DFT results

With HSE, we obtain for tetragonal Sn3GaSc2 in I41/amd (remark: doubtful: it includes the strain energy of another functional's geometry) a ΔEf of -0.50 eV atom⁻¹.

Calculations on monoclinic IrMgP in P21/c with r2SCAN+SOC (remark: doubtful: it includes the strain energy of another functional's geometry) yield a ΔEf of -0.67 eV atom⁻¹.

With r²SCAN, we obtain for triclinic Sn2Rb2KCl8 in P-1 a ΔEf of -1.57 eV atom⁻¹.

Calculations on half-Heusler PdZrGe with GGA-PBEsol yield a ΔEf of -0.83 eV atom⁻¹.

Calculations on Mg8TaNb3O18 in P3 with r²SCAN yield a ΔEf of -3.08 eV atom⁻¹.

With HSE, we obtain for tetragonal Al5Cu in P4/mmm (remark: doubtful: it includes the strain energy of another functional's geometry) a ΔEf of -0.05 eV atom⁻¹.

With GGA-PBEsol, we obtain for monoclinic Ni4W3NbGe4 in Pm a ΔEf of -0.22 eV atom⁻¹.

With HSE, we obtain for Ti6Bi2N in P-3m1 (remark: doubtful: it includes the strain energy of another functional's geometry) a ΔEf of -0.58 eV atom⁻¹.

With MS-B86bl, we obtain for a sheet of GaSeF in Pnnm (1 layer) (remark: doubtful: it includes the strain energy of another functional's geometry) a ΔEf of -1.34 eV atom⁻¹.

When CsO3Br (R3m) is measured, the formation enthalpy is -89.82 kcal/mol, or -0.779 eV/atom (298 K). Calculations on rhombohedral CsO3Br in R3m with PBEsol+D3 (remark: doubtful: it includes the strain energy of another functional's geometry) yield a ΔEf of -0.88 eV atom⁻¹.

Calculations on tetragonal Ir2TaZr in P4/mmm with PET-OMAD-S (machine-learned potential) yield a ΔEf of -0.66 eV atom⁻¹.

Measurements on ZrTe2 (P-3m1) find a formation enthalpy of -294.1 kJ/mol (powder, 298.15 K, fluorine combustion calorimetry). With MS-PBEl, we obtain for rhombohedral ZrTe2 in R-3m (remark: doubtful: it includes the strain energy of another functional's geometry) a ΔEf of -0.91 eV atom⁻¹.